First-principles data

- MgAl2O4 spinel in Fd-3m, -2.4% biaxial strain in the (111) plane: r2SCAN meta-GGA lowest optical phonon frequency at Γ (imaginary shown as negative) 260.1 cm-1, κl,avg (300 K) 44.74 W/m·K, lattice thermal conductivity perpendicular to the c axis at 300 K 44.22 W/m·K, lattice thermal conductivity κL along c at 300 K 45.77 W/m·K, average lattice thermal conductivity of the isotopically pure crystal at 300 K 45.35 W/m·K; vs experiment: unstrained MgAl2O4 (spinel, Fd-3m): thermal conductivity = 0.15 W/(cm K), or 15 W/(m K) (single crystal, 298 K), thermal conductivity = 14.6 W/(m K) (298 K), thermal conductivity = 15.1 W/(m K) (ceramic)
- ScInN2 in R3m, -1% biaxial strain in the (0001) plane: GGA-PBEsol lowest optical phonon frequency at Γ (imaginary shown as negative) 101.6 cm-1, κl,avg (300 K) 61.04 W/m·K, lattice thermal conductivity perpendicular to the c axis at 300 K 73.17 W/m·K, lattice thermal conductivity κL along c at 300 K 36.76 W/m·K, average lattice thermal conductivity of the isotopically pure crystal at 300 K 61.34 W/m·K
- MgRh2NiC in P4/mmm: r2SCAN meta-GGA lowest optical phonon frequency at Γ (imaginary shown as negative) 90.62 cm-1
- KBaSeI in P4/mmm: PET-OMAD-S (machine-learned potential) lowest optical phonon frequency at Γ (imaginary shown as negative) 29.77 cm-1, κl,avg (300 K) 2.189 W/m·K, lattice thermal conductivity perpendicular to the c axis at 300 K 2.525 W/m·K, lattice thermal conductivity κL along c at 300 K 1.519 W/m·K, average lattice thermal conductivity of the isotopically pure crystal at 300 K 2.194 W/m·K
- hcp Ag in P63/mmc, +6.75% shear strain between [0001] and [11-20]: GGA-PBEsol lowest optical phonon frequency at Γ (imaginary shown as negative) 62.14 cm-1
- Ti3NbAl4 in C2: GGA-PBEsol lowest optical phonon frequency at Γ (imaginary shown as negative) 117.5 cm-1
- MoS3 in Imma: CHGNet 0.3.0 (machine-learned potential) lowest optical phonon frequency at Γ (imaginary shown as negative) -187.1 cm-1
- AgP2 in P21/c: GGA-PBEsol lowest optical phonon frequency at Γ (imaginary shown as negative) 56.28 cm-1, κl,avg (300 K) 1.418 W/m·K, average lattice thermal conductivity of the isotopically pure crystal at 300 K 1.419 W/m·K; vs experiment: thermal conductivity = 1.2 W/(m K) (polycrystal, 295 K, less the electrons' part, lattice part of the measured thermal conductivity)
- ZrSSe in P63mc: r2SCAN+D3(BJ) lowest optical phonon frequency at Γ (imaginary shown as negative) 21.48 cm-1
- Mn2Mo in I4/mmm: PET-OMat-S (machine-learned potential) lowest optical phonon frequency at Γ (imaginary shown as negative) 173.2 cm-1
- In2CuGa3O6 in C2/m, -1.5% biaxial strain in the (001) plane: MACE-MPA-0 (machine-learned potential) lowest optical phonon frequency at Γ (imaginary shown as negative) 60.57 cm-1
- Sc2ZnAl in Pmma: GGA-PBEsol lowest optical phonon frequency at Γ (imaginary shown as negative) 48.96 cm-1, electron-phonon interaction constant lambda 0.303, electronic MFP λe (T = 300 K) 5.460 nm
- Pb4SnTe5 in Immm: GGA-PBEsol lowest optical phonon frequency at Γ (imaginary shown as negative) 27.84 cm-1, κl,avg (300 K) 1.626 W/m·K, average lattice thermal conductivity of the isotopically pure crystal at 300 K 1.632 W/m·K; vs experiment: Pb0.8Sn0.2Te (alloy, Fm-3m): thermal conductivity = 0.92 W/(m K) (295 K, less the electrons' part)
- LaCo2B2 in I4/mmm, -2% biaxial strain in the (001) plane: HSE06 hybrid DFT lowest optical phonon frequency at Γ (imaginary shown as negative) 124.0 cm-1
- orthorhombic CuGeO3, +1% biaxial strain in the (001) plane, other dimensions held: rVV10 (remark: not the ground state) lowest optical phonon frequency at Γ (imaginary shown as negative) 51.11 cm-1
- Mg4P2O in I4/mmm: GGA-PBEsol lowest optical phonon frequency at Γ (imaginary shown as negative) 123.6 cm-1, orientationally averaged electronic relative permittivity εr,∞ 8.452, mean long-wavelength refractive index 2.907